HfTiO4 (space group C2/m), +3% uniaxial strain along [010]; GGA-PBEsol; volume 12.9 Å³/atom
HfTaNbN3 (space group Imm2), at 8 GPa; GGA-PBEsol; longest distance from Hf to its first shell of neighbours 2.185 Å; change in volume -2.470 %
Cd2 Hg1 Mg2 Te6 Zn1 (space group C2, no. 5); r²SCAN; hole mass (harmonic mean over directions) 0.266 m_e
GaAlAs2 (space group P4/mmm); WC; density of states within about 0.2 eV of the Fermi level 0.501 states/eV per atom; mean Fermi velocity 6.771 10⁵ m/s
La1 Mo2 Na1 O8 (space group I-4, no. 82), under 4 GPa; GGA-PBEsol; volume 12.9 Å³/atom
S1 Se1 W1 (space group P-6m2, no. 187); PET-OMAD-S+D3(BJ) (machine-learned potential); volume 17.7 Å³/atom
N4 Sc1 Ti3 (space group Pm-3m, no. 221), -2% biaxial strain parallel to (001); GGA-PBE; density 5.246 g/cm³; mean distance to the nearest neighbour 2.110 Å; shortest distance from N to its first shell of neighbours 2.110 Å; longest distance from N to its first shell of neighbours 2.173 Å; strain normal to the (001) plane 0.892 %
Cd1 Ge1 I6, sheet, biaxial strain ε∥ = -0.8%; GGA-PBEsol; electron affinity 5.66 eV
Lu1 O8 Si2 Ta1 (space group I-4, no. 82); MACE-MPA-0+D3(BJ) (machine-learned potential); formation energy -3.18 eV/atom
Al2 As3 Ga2 Sb1 (space group P-4m2, no. 115); HSE06@PBE; calculated smallest direct gap 1.403 eV
Mn1 Pt1 (space group P4/mmm, no. 123), uniaxial strain ∥ [001]: +3%, transverse dimensions constant; GGA-PBEsol (remark: doubtful: the run may have ended in a false, metastable or unconverged electronic or spin state); density of states within about 0.4 eV of the Fermi level 0.587 states/eV per atom; largest spin moment on one atom 3.509 μB; energy relative to the unstrained cell 10.80 meV/atom; uniaxial stress, positive in tension 8.532 GPa [expt.: unstrained Mn1 Pt1 (P4/mmm): ordered moment 4.3 μB (for Mn, atomically ordered)]
Ba1 O6 Ru2 Sr1 (space group Amm2, no. 38), +2.4% [100] uniaxial strain; GGA-PBEsol; volume 12.6 Å³/atom
Ca3 F8 Zn1 (space group Cmmm, no. 65); AM05; formation energy -3.58 eV/atom
zirconium orthosilicate (ZrSiO4) (space group R-3m, no. 166), under 4 GPa; HSE06@PBE; calculated smallest direct gap 5.321 eV
Mo2 Nb1 S8 W1 (space group Cm, no. 8); vdW-DF-cx (remark: doubtful); density of states within about 0.4 eV of the Fermi level 0.241 states/eV per atom
Hf1 Si5 W3 (space group Cm, no. 8); MACE-MPA-0 (machine-learned potential); formation energy -0.26 eV/atom
Cu1 Ga1 Ni4 Se8 (space group F-43m, no. 216); GGA-PBEsol; calculated band gap 0.00 eV
In5AlN6 (space group R3); mBJ; calculated smallest direct gap 1.200 eV
zirconium monosilicide (ZrSi) (space group Cmmm, no. 65), lattice parameters set to TiSi values; GGA-PBE; elastic Debye temperature 518.1 K
C1 O8 Si2 Ti1 (space group P3, no. 143); GGA-PBE (remark: doubtful); hole mass (harmonic mean over directions) 1.928 m_e
cubic lead zirconium oxide, under 4 GPa; HSE06@PBE; calculated smallest direct gap 3.498 eV
defect chalcopyrite cadmium selenogallate; HSE06@PBE; calculated band gap 2.26 eV [expt.: band gap 2.43 eV (defect chalcopyrite, 298 K)]
Hf1 O6 Pb2 Sn1 (space group P4/mmm, no. 123); MACE-MPA-0 (machine-learned potential) (remark: without LO-TO splitting); highest zone-center phonon 716 cm-1
berlinite (AlPO4) (space group P3121), -1.5% uniaxial strain along [11-20]; GGA-PBEsol; volume 13.1 Å³/atom [expt.: unstrained AlPO4 (P3121): volume 12.86 Å³/atom (diffraction)]